First-principles data

## CsSnS3, slab cut parallel to the (110) plane, ~7 Å thick
TM results
computed electronic band gap: 2.29 eV

## Fe5Co (P-3m1, no. 164), (11-20)-oriented surface, 4.0-Å-thick slab
HSE06 results
computed electronic band gap: 0.00 eV

## Y2SnC (P63/mmc, no. 194), (10-10)-oriented surface, 6.2-Å-thick slab
r2SCAN results
computed electronic band gap: 0.00 eV

## MgCdZnTe3, slab cut parallel to the (010) plane, slab thickness of about 9 Å, indexed in the ordered cell, Te atoms nearest the surface replaced with S
HISS results
computed electronic band gap: 2.68 eV

## Pt2ZnGe2, slab cut parallel to the (11-20) plane, slab thickness of about 9 Å, indexed in the ordered cell, Pt atoms nearest the surface replaced with Ni
HSE06 results
computed electronic band gap: 0.00 eV

## calcium dioxide (Pna21, no. 33)
HSE06 results
computed electronic band gap: 5.90 eV

## Al2GeSe (I-42d, no. 122)
HSE06 results
computed electronic band gap: 1.84 eV

## MgPdAuZn5 (C2/m, no. 12)
HSE06 results
computed electronic band gap: 0.00 eV

## platinum, (311)-oriented surface, 4.7-Å-thick slab
HSE06 results
computed electronic band gap: 0.00 eV
expt.: bulk Pt (Fm-3m): band gap 0 eV (a metal, no gap)

## chalcopyrite copper indium selenide
HSE06 results
computed electronic band gap: 0.84 eV
expt.: band gap 0.99 eV (chalcopyrite)

## monoclinic Pt3Si, (010)-oriented surface, 3.9-Å-thick slab
HSE06 results
computed electronic band gap: 0.00 eV

## Mo3Pd2N (P4132), (001) surface, 8.5 Å film
HSE06 results
computed electronic band gap: 0.00 eV

## VBiO3 (Pnma, no. 62), (100)-oriented surface, 5.6-Å-thick slab
HSE06 results
computed electronic band gap: 1.06 eV

## cupric chromate (Cmcm, no. 63)
r2SCAN results
computed electronic band gap: 0.00 eV

## Cd4ZnSe5 (R3m, no. 160)
r2SCAN+D3(BJ) results
computed electronic band gap: 1.06 eV

## LaTaN2O (Pmc21, no. 26), (010)-oriented surface, 11.3-Å-thick slab
HSE06 results
computed electronic band gap: 2.43 eV
expt.: bulk LaTaN2O (phase not stated): optical gap 2.0 eV (powder, diffuse reflectance onset)

## RuPdGa2 (Fm-3m), (110) surface, 10.7 Å film
HSE06 results
computed electronic band gap: 0.00 eV

## W4Se2STe5 (Cm, no. 8)
HSE06 results
computed electronic band gap: 1.10 eV

## Pd4Cu3Sn2 (C2/m, no. 12)
r2SCAN+SOC results
computed electronic band gap: 0.00 eV

## Au5Cu, (010) film, about 8 Å thick ({11-20} on the underlying hexagonal axes)
HISS results
computed electronic band gap: 0.00 eV

## CaPdAgSi2, slab cut parallel to the (100) plane, ca. 10 Å thick, outermost silver exchanged for copper
HSE06 results
computed electronic band gap: 0.00 eV

## NbCoSi (R-3m, no. 166)
HSE06 results
computed electronic band gap: 0.51 eV

## Sr4CaS5 (I4/mmm, no. 139), (100)-oriented surface, 4.2-Å-thick slab
HISS results
computed electronic band gap: 3.94 eV

## Ga5P2Sb3 (Imm2), (010) surface, 10.3 Å film
HSEsol results
computed electronic band gap: 0.95 eV
expt.: GaP0.40Sb0.60 (alloy, zinc blende, F-43m): band gap 1.04 eV (film, 300 K, spectroscopic ellipsometry)

## LaAuAl (Imm2, no. 44)
HSE12s results
computed electronic band gap: 0.00 eV

## PtNi6Zn2 (C2/m), (100) surface, 7.6 Å film
PBEsol results
computed electronic band gap: 0.00 eV

## La2SbSe (R-3m, no. 166), (11-20)-oriented surface, 6.6-Å-thick slab
HSEsol results
computed electronic band gap: 0.00 eV

## YTi2Ir2 (I4/mmm), (100) surface, 6.3 Å film
HSE06 results
computed electronic band gap: 0.00 eV

## BaN3Cl (P21/m)
LDA results
computed electronic band gap: 4.04 eV

## Ni2As (Fm-3m), (111) surface, 15.6 Å film
SOGGA results
computed electronic band gap: 0.00 eV

## TaSnSe4 (C2/m, no. 12)
HSE06+D3(BJ) results
computed electronic band gap: 0.00 eV

## RbHgF2Br (P21/m, no. 11)
GW (G0W0 from r2SCAN) results
computed electronic band gap: 5.12 eV